Computed values

Task: estimate the LDA result for CsHgSbSe3 [Cmc21, No. 36] (+1% biaxial strain parallel to (100)).
Answer: m_e* 0.20 mₑ

Task: estimate the rSCAN result for SnGeS3Se [P1].
Answer: m_e* 0.38 mₑ

In experiments on SiO2 (amorphous), the electron mass is 0.5 m_e (film, tunnelling effective mass, thermally grown thin oxide, Fowler-Nordheim tunnelling).
Q: What does PBEsol give for SiO2 [Pna21]?
A: The m_e* is 0.54 mₑ.

Task: estimate the LDA result for ZrSnHf2Si2O12 [C2, No. 5] (uniaxial strain ε = -2% along [010]).
Answer: m_e* 0.88 mₑ

Q: What does LDA give for Bi2Sb2S3Te3 [Cm, No. 8] (-1% biaxial strain parallel to (010)) (remark: doubtful: the gap is so narrow that the bands may be inverted)?
A: The m_e* is 0.16 mₑ.

Q: What does optB88-vdW give for Y6ScInN8 [P2/m, No. 10]?
A: The m_e* is 0.24 mₑ.

In the lab, Bi2S3 (Pnma) shows an electron mass of 0.76 m_e (polycrystal, 3.4e+19 carriers per cm³, 295 K).
Q: What does PBE+D3(BJ) give for Bi2S3 [Pnma, No. 62]?
A: The m_e* is 0.40 mₑ.

Q: What does PBEsol give for MgZn3O4 [P3m1] (-2% biaxial strain in the (0001) plane)?
A: The m_e* is 0.20 mₑ.

Task: estimate the PBE+D3(BJ) result for SrSnO2 [P4mm, No. 99].
Answer: m_e* 0.45 mₑ

Q: What does PBEsol give for Ga8P5As3 [Pm, No. 6]?
A: The m_e* is 0.15 mₑ.

Q: What does revPBE+D3 give for Ga2AsP [Cm, No. 8] (uniaxial strain ε = -2% along [001])?
A: The m_e* is 0.16 mₑ.

Q: What does PBE give for LiInSi2O6 [Pmm2, No. 25]?
A: The m_e* is 0.43 mₑ.

Q: What does PBE give for LaBiSc2O6 [P3m1, No. 156]?
A: The m_e* is 0.62 mₑ.

Q: What does r2SCAN give for PbCdTe2 [R3m, No. 160]?
A: The m_e* is 0.50 mₑ.

Q: What does PBE give for a nanosheet of InSe (biaxial strain ε_∥ = +0.75%)?
A: The m_e* is 0.18 mₑ.

Q: What does LDA give for SnPt2S6 [P-31m, No. 162] (-2% biaxial strain parallel to (0001)) (remark: doubtful)?
A: The m_e* is 0.63 mₑ.

Q: What does LDA give for MgPb2TeO6 [Fm-3m, No. 225]?
A: The m_e* is 0.46 mₑ.

Task: estimate the LDA result for CuAlCl4 [Cmmm, No. 65].
Answer: m_e* 0.40 mₑ

Q: What does rSCAN give for Ga2Al3As5 [R3m, No. 160]?
A: The m_e* is 0.33 mₑ.

Task: estimate the r2SCAN result for YSc2N3 [Cmcm] (-2.25% uniaxial strain along [010], other dimensions held).
Answer: m_e* 0.39 mₑ

Task: estimate the GLLB-SC result for W2SeTe3 [P-6m2, No. 187] (P3m1 ordered phase, 0% dissimilar pairs).
Answer: m_e* 0.44 mₑ

Task: estimate the r2SCAN result for Ga3AlN4 [Amm2, No. 38] (+2% axial strain along [010] at fixed cross-section).
Answer: m_e* 0.20 mₑ

Task: estimate the PBE result for Sr3BAsO3 [P63/mmc] (on the lattice of Ba3BAsO3).
Answer: m_e* 0.22 mₑ

Task: estimate the PBE result for W3MoO12 [Pmm2, No. 25] (uniaxial strain ε = +2.4% along [010]) (remark: doubtful).
Answer: m_e* 0.24 mₑ